Calculated properties

According to PBEsol, Sr2TiNbO6 (space group P4/mmm) (+3% biaxial strain in the (001) plane, other dimensions held) has a wavenumber of the lowest-lying optical phonon at the Brillouin zone centre (negative if imaginary) of 46.42 1/cm. At the LDA level, anatase TiO2 (space group I41/amd) (+2% uniaxial strain along [001], other dimensions held) (remark: without LO-TO splitting) shows a highest-frequency Γ mode without LO–TO splitting of 634 1/cm. Measurements on unstrained TiO2 (anatase, I41/amd) find a highest zone-centre phonon of 639 cm⁻¹ (powder, Raman). At the PBE+U level, GdOs4B4 (space group #86) shows a length of lattice vector a of 7.576 Å and a unit-cell parameter c of 4.019 Å. At the MACE-MPA-0 (machine-learned potential) level, MnTe (space group #194) ((11-20) in-plane biaxial strain of +0.5%) shows an average volume per atom of 24 Å³ per atom. In experiments on unstrained MnTe (P63/mmc), the volume is 25.25 Å³/atom (diffraction). At the PBEsol level, ZrVF6 (space group I4/mmm) (remark: doubtful) shows a maximum local spin moment of 2.071 μ_B. At the PBEsol level, Mn2PdNiSb2 (space group #189) shows an average volume per atom of 17 Å³ per atom. According to PBEsol, Zr3Nb2Cr3N8 (space group #6) has a D_calc of 7.389 g/cc, an average nearest-neighbor distance of 2.114 Å, a length of lattice vector a of 5.445 Å, a unit-cell edge length b of 3.105 Å, a unit-cell parameter c of 9.840 Å and a lattice angle β of the conventional cell of 100.7 °. At the PBE level, ordered Mg0.5Zn0.5Se (space group #156) ((0001) in-plane biaxial strain of +1.6%) shows an average volume per atom of 26 Å³ per atom. At the PBE+D3(BJ) level, HfTi4S5Se5 (space group #156) shows an average volume per atom of 20 Å³ per atom. At the r2SCAN level, NbV2C2Sn (space group #44) (under an applied pressure of 3 GPa) shows a length of lattice vector a of 3.039 Å, a unit-cell edge length b of 3.244 Å, a unit-cell parameter c of 18.61 Å, a D_calc of 6.110 g/cc, an average nearest-neighbor distance of 2.074 Å and a mean first-shell distance ⟨R⟩ for the V site of 1.917 Å. At the PBEsol level, Mn2Co2N (space group Cmmm) (+0.5% uniaxial strain along [100]) shows an average volume per atom of 10 Å³ per atom. At the HSE06 level, SnGe4C (space group P21) shows a calculated lowest direct band-gap energy E_dir of 1.028 eV.